How well do first-principles methods describe CeNi9Si4 (I4/mcm)?

Band gap
- calculated, r²SCAN: 0.00 eV
- lab: 0 eV (a metal, no gap)

Volume
- calculated, r²SCAN: 12.15 Å³/atom
- lab: 12.59 Å³/atom (diffraction)